Simulation summary

At the DFT-LDA level, B19 WIr (space group Pmma) shows a near-Fermi-level density of states (DOS, window half-width ≈ 0.2 eV) of 0.627 states/eV per atom and a mean Fermi velocity ⟨v$_F$⟩ of 5.736 10⁵ m/s.
According to DFT (PBEsol), orthorhombic nickel monosilicide (space group Pnma) (+1.12% shear deformation between [100] and [010]) has a near-Fermi-level density of states (DOS, window half-width ≈ 0.2 eV) of 0.286 states/eV per atom.
At the PBE+rVV10L level, ZrNiSi$_2$ (space group Pmn2$_1$) (+1.6% biaxial strain parallel to (001)) shows a near-Fermi-level density of states (DOS, window half-width ≈ 0.2 eV) of 0.287 states/eV per atom.
According to PBEsol+D3(BJ), bcc elemental sodium has a near-Fermi-level density of states (DOS, window half-width ≈ 0.2 eV) of 0.435 states/eV per atom, a mean Fermi velocity ⟨v$_F$⟩ of 10.84 10⁵ m/s, a G$_{VRH}$ of 3.43 GPa, a VRH-averaged elastic modulus E of 9.21 GPa, an elastic stiffness c11 of 10.92 GPa and an elastic stiffness c12 of 9.11 GPa. In the lab, Na (Im-3m) shows a shear modulus of 2.53 GPa (bcc, 298 K), a Young's modulus of 3.9 GPa (polycrystal, 295 K, nanoindentation), a C11 of 7 GPa (single crystal, 300 K) and a C12 of 6.33 GPa (bcc).
At the DFT (PBE) level, B2 ruthenium monoaluminide (space group Pm$\bar{3}$m) (in the unit cell of RuSi) shows a near-Fermi-level density of states (DOS, window half-width ≈ 0.2 eV) of 0.738 states/eV per atom, a mean Fermi velocity ⟨v$_F$⟩ of 5.900 10⁵ m/s, a G$_{VRH}$ of 132.2 GPa, a VRH-averaged elastic modulus E of 341.3 GPa, an elastic stiffness c11 of 409.3 GPa and an elastic stiffness c12 of 203.8 GPa. As measured, unstrained RuAl (Pm-3m) has a shear modulus of 106 GPa (polycrystal, experimental column of Table 8). As measured, unstrained RuAl (B2, Pm-3m) has a Young's modulus of 267 GPa.
According to PW91, NiFe (space group Pm-3m) has a near-Fermi-level density of states (DOS, window half-width ≈ 0.2 eV) of 1.539 states/eV per atom, a mean Fermi velocity ⟨v$_F$⟩ of 2.678 10⁵ m/s, a spin polarization near the Fermi level of -78.48 % and a maximum local spin moment of 2.728 μ_B. In the lab, NiFe (alloy, Fm-3m) shows an ordered moment of 2.6 μB (for Fe, neutron diffuse scattering).
According to DFT-LDA, Fe$_3$Co$_2$Pd$_2$ (space group R3m) (uniaxially strained by -3.6% along [0001], zero transverse strain) has a near-Fermi-level density of states (DOS, window half-width ≈ 0.2 eV) of 1.589 states/eV per atom, a spin polarization near the Fermi level of 6.65 %, a maximum local spin moment of 2.294 μ_B, an elastic strain energy of 18.13 meV/atom and a stress along the uniaxial loading direction (positive for tension) of -13.94 GPa.
According to DFT-LDA, TaMo$_4$ (space group Fmmm) has a near-Fermi-level density of states (DOS, window half-width ≈ 0.2 eV) of 0.534 states/eV per atom.
According to DFT (PBEsol), Sr$_2$HfFeO$_6$ (space group Fm$\bar{3}$m) ((001)-plane biaxial strain: +1.6%, cell clamped out of plane) has a near-Fermi-level density of states (DOS, window half-width ≈ 0.2 eV) of 0.384 states/eV per atom, a spin polarization near the Fermi level of -99.99 % and a maximum local spin moment of 1.669 μ_B.
At the DFT (PBEsol) level, L12 NbRh$_3$ (external pressure of 7.5 GPa) shows a near-Fermi-level density of states (DOS, window half-width ≈ 0.2 eV) of 0.526 states/eV per atom, a mean Fermi velocity ⟨v$_F$⟩ of 5.508 10⁵ m/s, a G$_{VRH}$ of 180.5 GPa, a VRH-averaged elastic modulus E of 455.3 GPa, an elastic stiffness c11 of 494.3 GPa and an elastic stiffness c12 of 229.5 GPa.
According to PBE+D3(BJ), Sn$_2$GePb (space group Pmm2) (+2.4% shear deformation between [010] and [001]) has a near-Fermi-level density of states (DOS, window half-width ≈ 0.2 eV) of 0.137 states/eV per atom.
According to DFT (PBEsol), Ta3W (space group Cmmm) has a near-Fermi-level density of states (DOS, window half-width ≈ 0.2 eV) of 1.081 states/eV per atom and a mean Fermi velocity ⟨v$_F$⟩ of 4.838 10⁵ m/s.
At the DFT (r2SCAN) level, WReTe4 (space group P-6m2) shows a near-Fermi-level density of states (DOS, window half-width ≈ 0.2 eV) of 0.300 states/eV per atom, a spin polarization near the Fermi level of 78.77 % and a maximum local spin moment of 0.997 μ_B.
At the DFT-LDA level, GeSi$_2$ (space group I4/mmm) shows a near-Fermi-level density of states (DOS, window half-width ≈ 0.2 eV) of 0.444 states/eV per atom.
According to DFT (PBEsol), copper nickel tin selenide (space group I$\bar{4}$) has a near-Fermi-level density of states (DOS, window half-width ≈ 0.2 eV) of 0.714 states/eV per atom.
According to SCAN, fcc platinum (external pressure of 12 GPa) has a near-Fermi-level density of states (DOS, window half-width ≈ 0.2 eV) of 1.511 states/eV per atom and a mean Fermi velocity ⟨v$_F$⟩ of 4.916 10⁵ m/s.
According to r2SCAN+D3(BJ), SrZn2Sb2 (space group P-3m1) (remark: doubtful) has a near-Fermi-level density of states (DOS, window half-width ≈ 0.2 eV) of 0.017 states/eV per atom.
At the DFT-LDA level, CoAgGe2 (space group Pmn21) (at 1.5 GPa) shows a near-Fermi-level density of states (DOS, window half-width ≈ 0.2 eV) of 0.391 states/eV per atom.
According to RPBE, NiAs-type molybdenum mononitride (-1% [1$\bar{1}$00] uniaxial strain) (remark: doubtful: the k-mesh, or the interpolation on it, may be too coarse) has a near-Fermi-level density of states (DOS, window half-width ≈ 0.2 eV) of 0.477 states/eV per atom and a mean Fermi velocity ⟨v$_F$⟩ of 6.843 10⁵ m/s.
At the DFT (r2SCAN) level, LaHF (space group F$\bar{4}$3m) (external pressure of 12 GPa) shows a near-Fermi-level density of states (DOS, window half-width ≈ 0.2 eV) of 0.372 states/eV per atom and a mean Fermi velocity ⟨v$_F$⟩ of 4.852 10⁵ m/s.
According to revPBE, BeZn$_2$Se$_3$ (space group Immm) (remark: doubtful) has a near-Fermi-level density of states (DOS, window half-width ≈ 0.2 eV) of 0.193 states/eV per atom.
At the DFT-LDA level, WReSe$_4$ (space group P$\bar{6}$m2) shows a near-Fermi-level density of states (DOS, window half-width ≈ 0.2 eV) of 0.589 states/eV per atom and a maximum local spin moment of 0.000 μ_B.
According to DFT (PBEsol), LiLaBi$_2$ (space group P4/nmm) (-0.75% [110] uniaxial strain) (remark: doubtful) has a near-Fermi-level density of states (DOS, window half-width ≈ 0.2 eV) of 0.305 states/eV per atom and an elastic strain energy of 0.189 meV/atom.
According to WC, a 2D form of TiSnSe$_4$ (remark: doubtful) has a near-Fermi-level density of states (DOS, window half-width ≈ 0.2 eV) of 0.216 states/eV per atom.
At the DFT (PBE) level, cubic SrVO$_3$ shows a near-Fermi-level density of states (DOS, window half-width ≈ 0.2 eV) of 0.344 states/eV per atom.
According to RPBE, PtHg3Se3Te (space group P4/mmm) (on the lattice of PtPb3Se3Te) (remark: doubtful) has a near-Fermi-level density of states (DOS, window half-width ≈ 0.2 eV) of 0.641 states/eV per atom.
According to DFT (PBE), B2 indium(II) telluride has a near-Fermi-level density of states (DOS, window half-width ≈ 0.2 eV) of 0.671 states/eV per atom and a mean Fermi velocity ⟨v$_F$⟩ of 7.112 10⁵ m/s.
At the DFT (PBEsol) level, BaYAs (space group I4/mmm) shows a near-Fermi-level density of states (DOS, window half-width ≈ 0.2 eV) of 1.073 states/eV per atom.
According to DFT-LDA, HfW2N3 (space group P-3m1) has a near-Fermi-level density of states (DOS, window half-width ≈ 0.2 eV) of 0.420 states/eV per atom.
At the DFT (PBE) level, Ti$_4$Si$_3$Ge (space group Cmmm) shows a near-Fermi-level density of states (DOS, window half-width ≈ 0.2 eV) of 0.558 states/eV per atom.
At the LAK level, Ta$_2$CrN$_3$ (space group P$\bar{6}$2m) (external pressure of 12 GPa) shows a near-Fermi-level density of states (DOS, window half-width ≈ 0.2 eV) of 0.218 states/eV per atom, a spin polarization near the Fermi level of 54.96 % and a maximum local spin moment of 2.113 μ_B.
According to DFT (PBE), SrCd$_2$Sb$_2$ (space group P$\bar{3}$m1) (in the unit cell of BaCd$_2$Sb$_2$) (remark: doubtful) has a near-Fermi-level density of states (DOS, window half-width ≈ 0.2 eV) of 0.038 states/eV per atom.